Within LAK, MgSiCo2 (space group Fm-3m) is found to have a calculated bandgap energy of 0.00 eV.
Ti8MnWCo2 (space group #12) was studied in HISS+SOC, where its calculated bandgap energy equals 0.00 eV.
KAlO2 (space group #61) ((001) biaxial strain, ε = +1.6%) was studied in HSE06, where its calculated bandgap energy equals 5.71 eV.
PbSi4C7 (space group #38) was studied in r2SCAN+rVV10, where its calculated bandgap energy equals 0.00 eV.
Within WC, Ti3Nb2C4 (space group C2/m) is found to have a calculated bandgap energy of 0.00 eV.
Within LDA, Mn5Ir4 (space group #139) (remark: not the ground state; doubtful) is found to have a calculated bandgap energy of 0.00 eV.
Ag2SiSe2S (space group #36) was studied in HSE06, where its calculated bandgap energy equals 1.84 eV.
LiAgPb2Te2F2 (space group #115) was studied in HSE06, where its calculated bandgap energy equals 1.53 eV.
Ca2HfTiO6 (space group #87) (at a pressure of 6 GPa) was studied in WC, where its calculated bandgap energy equals 3.03 eV.
MoTlOF2 (space group #123) (ordered P4/mmm structure) was studied in HSE06, where its calculated bandgap energy equals 0.00 eV.
Cs2SrTe2O8 (space group #166) (lattice fixed to that of Cs2SrSe2O8) was studied in HSE06, where its calculated bandgap energy equals 4.85 eV.
Ti2Re2S7Te (space group #6) was studied in rev-vdW-DF2, where its calculated bandgap energy equals 0.00 eV.
Within r2SCAN+D3(BJ), HfSnSe4 (space group #2) (P-1-ordered, unlike-pair fraction 67%) is found to have a calculated bandgap energy of 0.50 eV.
Within rSCAN, Ag2Au (space group #164) is found to have a calculated bandgap energy of 0.00 eV.
In2Ag2Sn3 (space group #139) was studied in HSE06, where its calculated bandgap energy equals 0.00 eV.
Ga2S3 (space group #166) (at a pressure of 6 GPa) was studied in M08-SO, where its calculated bandgap energy equals 2.74 eV. In the lab, Ga2S3 (monoclinic, Cc) at ambient pressure shows a band gap of 3.05 eV (single crystal, 300 K, thermoreflectance).
ScAl3N4 (space group #160) (lattice fixed to that of GaAl3N4) was studied in TASK, where its calculated bandgap energy equals 4.31 eV.
Within BEEF-vdW, KLaI4 (space group #123) is found to have a calculated bandgap energy of 1.30 eV.
Ba4Ti3Se10 (space group #139) was studied in HSE06, where its calculated bandgap energy equals 0.00 eV.
Ca2V3O8 (space group #12) (under biaxial strain of +1.5% in the (001) plane, other dimensions fixed) was studied in HSE06, where its calculated bandgap energy equals 2.57 eV.
BeCuGaSe3 (space group #9) ((001) biaxial strain, ε = +0.5%) was studied in PBE0, where its calculated bandgap energy equals 2.74 eV.
Ag2HgSiSe4 (space group #31) was studied in HSE06, where its calculated bandgap energy equals 1.03 eV.
Within evGW0@r2SCAN, Sr4MgZnSb4 (space group #8) ((001) biaxial strain, ε = +1.5%) is found to have a calculated bandgap energy of 1.29 eV.
Within HSEsol, Si3GeC2 (space group #36) (+1% strain applied along the [100] axis) is found to have a calculated bandgap energy of 1.65 eV.